1. AgIn2AlF6 [Fm-3m, No. 225]: HSE06 cell volume per atom 15.8 A^3/atom
2. YHfTiIr2 [F222]: HSE06 cell volume per atom 20.4 A^3/atom
3. TiTaGaC [P-3m1], +3% biaxial strain in the (0001) plane: r2SCAN+SOC cell volume per atom 14.4 A^3/atom
4. delafossite silver indium oxide [R-3m, No. 166]: GGA-PBEsol cell volume per atom 14.6 A^3/atom; vs expt.: volume = 14.63 Å³/atom (diffraction)
5. Ga5N2P3 [R3m, No. 160]: GGA-PBEsol cell volume per atom 16.4 A^3/atom
6. RbCl2F [P4/mmm]: SCAN cell volume per atom 26.5 A^3/atom
7. Pt (platinum), +2.25% biaxial strain in the (111) plane: GFN1-xTB (tight binding) cell volume per atom 17.3 A^3/atom; vs expt.: unstrained Pt (Fm-3m): volume = 15.08 Å³/atom (diffraction)
8. NaRuO3 [P21/m, No. 11]: GGA-PBEsol cell volume per atom 11.9 A^3/atom
9. BaSnN2 [I-42d, No. 122]: GGA-PBEsol cell volume per atom 18.1 A^3/atom
10. YCu2Ge2 [I4/mmm, No. 139]: AM05 cell volume per atom 16.4 A^3/atom
11. CoNiMn2 [P4/mmm, No. 123]: GGA-PBEsol cell volume per atom 11.5 A^3/atom
12. Sc6AsPS4 [C2/m]: r2SCAN+SOC cell volume per atom 18.4 A^3/atom
13. ordered Cd0.4Hg0.4Zn0.2S [R3m, No. 160]: PET-MAD-S 1.6 (machine-learned potential) cell volume per atom 24.4 A^3/atom
14. SrMg2In [F-43m, No. 216]: LDA cell volume per atom 25.1 A^3/atom
15. Se (selenium) [Cmcm, No. 63]: optB86b-vdW cell volume per atom 28.8 A^3/atom; vs expt.: Se (P21/c): volume = 29.81 Å³/atom (299 K, diffraction)
16. ordered AgPbBr0.5Cl2.5 [Cm, No. 8]: PET-MAD-S 1.6 (machine-learned potential) cell volume per atom 33.2 A^3/atom
17. TiAg [Pmma, No. 51]: MACE-MPA-0 (machine-learned potential) cell volume per atom 17.3 A^3/atom; vs expt.: TiAg (P4/mmm): volume = 17.17 Å³/atom (diffraction)
18. HfScB4 [P6/mmm], 2 + 2 superlattice: r²SCAN cell volume per atom 10.0 A^3/atom
19. zinc-blende cadmium selenide [F-43m, No. 216], +1.5% uniaxial strain along [110]: LDA cell volume per atom 27.6 A^3/atom; vs expt.: unstrained CdSe (P63mc): volume = 28.05 Å³/atom (diffraction)
20. Hf5Te [C2/m, No. 12]: GGA-PBEsol cell volume per atom 21.5 A^3/atom
21. Na2ZnSiTe4 [I-4, No. 82]: GGA-PBEsol cell volume per atom 31.8 A^3/atom
22. Zn2TeCl2 [C2/m, No. 12]: rVV10 cell volume per atom 24.8 A^3/atom
23. Mn5Ge [P-3m1, No. 164]: optPBE-vdW (remark: doubtful) cell volume per atom 11.8 A^3/atom
24. NaZr2BiTe2 [R-3m, No. 166], at 4.5 GPa: LDA cell volume per atom 24.8 A^3/atom